Calculated properties

BiAgS2 [No. 166] by r2SCAN+D4 -> V/N 22 Å³ per atom; vs experiment: BiAgS2 (P-3m1): volume 22.79 Å³/atom (diffraction)
infinite-layer FeSrO2 [No. 123] by r2SCAN+U -> V/N 14 Å³ per atom; vs experiment: volume 13.84 Å³/atom (diffraction)
AgCa3 [No. 62] by PBE -> V/N 34 Å³ per atom
Li2RbBr3 [No. 9] by r2SCAN+rVV10 -> V/N 29 Å³ per atom